DFT results

Calculations on In2Al6As7P (P3m1) with DFT (LDA) (remark: doubtful: it includes the strain energy of another functional's geometry) yield a formation energy of -0.39 eV per atom. With TM, we obtain for ordered Sn3Te0.5Se0.5 (#25) (+0.8% biaxial strain in the (010) plane) a theoretical band gap of 0.00 eV. With vdW-DF-cx, we obtain for MnHfF6 (R-3) (remark: doubtful: it includes the strain energy of another functional's geometry) a formation energy of -3.33 eV per atom. Calculations on CsNaBr2 (P4/nmm) (+1.5% biaxial strain in the (001) plane) with PET-OMAD-S (machine-learned potential) yield an energy relative to the unstrained cell of 1.637 meV/atom and a mean in-plane stress, positive in tension of 0.450 GPa. Calculations on Cu2 Ge1 S4 Zn1 (#40) (+1.5% biaxial strain in the (100) plane) with PET-OMat-S (machine-learned potential) yield an energy relative to the unstrained cell of 1.992 meV/atom and a mean in-plane stress, positive in tension of 1.115 GPa. With DFT-PBEsol, we obtain for L-Mg2NF a formation energy of -1.88 eV per atom. Calculations on TiSn3O8 (Immm) (+2% biaxial strain in the (001) plane, other dimensions held) with MACE-MPA-0 (machine-learned potential) yield an energy relative to the unstrained cell of 13.86 meV/atom and a mean in-plane stress, positive in tension of 8.746 GPa. With r2SCAN+D3(BJ), we obtain for ZrTe5 (Cmcm) a lattice constant a of 4.016 Å, a lattice constant b of 14.75 Å, a lattice constant c of 13.68 Å, a density of 5.981 g/cm³, a mean distance to the nearest neighbour of 2.885 Å and a shortest distance from Zr to its first shell of neighbours of 2.962 Å. Measurements on ZrTe5 (Cmcm) find a = 3.98, b = 14.5, c = 13.72 Å (orthorhombic Cmcm, earlier experimental structure determination, on the paper's own axes) and a density of 6.102 g/cm³ (X-ray lattice constants).